* ZnTe (F-43m): Stillinger-Weber (force field) shear modulus (Hill average) 19.99 GPa, Young's modulus (Hill average) 53.04 GPa, elastic constant C11 72.97 GPa, elastic constant C12 40.18 GPa, elastic constant C44 22.81 GPa, Poisson's ratio (Hill average) 0.327; vs measured: shear modulus = 23.5 GPa, Young's modulus = 61.1 GPa, C11 = 71.3 GPa (cubic), C12 = 40.7 GPa (cubic), C44 = 30.8 GPa (cubic), Poisson's ratio = 0.3
* tetragonal Mn-Co-Pt compound Mn5Co4Pt (P4/mmm, #123): PET-OMat-S (machine-learned potential) shear modulus (Hill average) 81.09 GPa, Young's modulus (Hill average) 214.0 GPa, elastic constant C11 261.2 GPa, elastic constant C12 137.8 GPa, elastic constant C13 176.4 GPa, elastic constant C33 295.1 GPa
* trigonal AlGaP2 (aluminum gallium phosphide) (P3m1, #156): PET-OMat-S (machine-learned potential) shear modulus (Hill average) 47.18 GPa, Young's modulus (Hill average) 118.1 GPa, elastic constant C11 147.5 GPa, elastic constant C12 54.16 GPa, elastic constant C13 34.48 GPa, elastic constant C33 172.7 GPa
* TaWRu6 (P4/mmm): PET-OMat-S (machine-learned potential) shear modulus (Hill average) 135.7 GPa, Young's modulus (Hill average) 349.6 GPa, elastic constant C11 394.4 GPa, elastic constant C12 215.7 GPa, elastic constant C13 218.8 GPa, elastic constant C33 387.0 GPa
* trigonal SnSiC2 (P3m1, #156), P3m1 atomic arrangement with 38% mixed pairs: PET-MAD-S 1.6 (machine-learned potential) shear modulus (Hill average) 119.8 GPa, Young's modulus (Hill average) 292.1 GPa, elastic constant C11 340.4 GPa, elastic constant C12 104.1 GPa, elastic constant C13 63.61 GPa, elastic constant C33 419.2 GPa
* monoclinic TiVSn2S8 (titanium vanadium tin sulfide) (C2/m, #12): MACE-MPA-0 (machine-learned potential) shear modulus (Hill average) 23.32 GPa, Young's modulus (Hill average) 59.22 GPa
* MgSiAs2 (Pna21): SevenNet-l3i5 (machine-learned potential) shear modulus (Hill average) 19.55 GPa, Young's modulus (Hill average) 52.69 GPa, Poisson's ratio (Hill average) 0.348, longitudinal speed of sound in a polycrystal 4.915 km/s, transverse speed of sound in a polycrystal 2.376 km/s, elastic Debye temperature 274.7 K
* WMoO6 (P4/mmm): PET-OMat-S (machine-learned potential) shear modulus (Hill average) 127.3 GPa, Young's modulus (Hill average) 316.8 GPa, elastic constant C11 561.9 GPa, elastic constant C12 29.42 GPa, elastic constant C13 28.07 GPa, elastic constant C33 561.4 GPa
* triclinic ScGa2Al2N5 (scandium gallium aluminum nitride) (P1, #1): PET-OMat-S+D3(BJ) (machine-learned potential) shear modulus (Hill average) 152.0 GPa, Young's modulus (Hill average) 370.9 GPa, highest zone-centre vibration of the computed cell 742.9 cm⁻¹, energy relative to the C2/m order 9.599 meV/atom, Poisson's ratio (Hill average) 0.220, longitudinal speed of sound in a polycrystal 8.814 km/s
* Ga3PAs2 (I-4m2): DFT-LDA shear modulus (Hill average) 49.20 GPa, Young's modulus (Hill average) 122.2 GPa, elastic constant C11 153.1 GPa, elastic constant C12 27.30 GPa, elastic constant C13 55.57 GPa
* rocksalt ZrN: MACE-MPA-0 (machine-learned potential) shear modulus (Hill average) 127.1 GPa, Young's modulus (Hill average) 326.0 GPa, elastic constant C11 482.7 GPa, elastic constant C12 133.6 GPa, elastic constant C44 102.5 GPa; vs measured: shear modulus = 160 GPa, Young's modulus = 340 GPa (sound velocity), C11 = 471 GPa (rock salt), C12 = 88 GPa (295 K, neutron scattering), C44 = 138 GPa (rock salt)
* trigonal GaAl2As3 (gallium aluminum arsenide) (P3m1, #156), lattice fixed to that of GaAl2P3: DFT (PBEsol) shear modulus (Hill average) 40.13 GPa, Young's modulus (Hill average) 107.8 GPa, elastic constant C11 178.6 GPa, elastic constant C12 88.04 GPa, elastic constant C13 78.06 GPa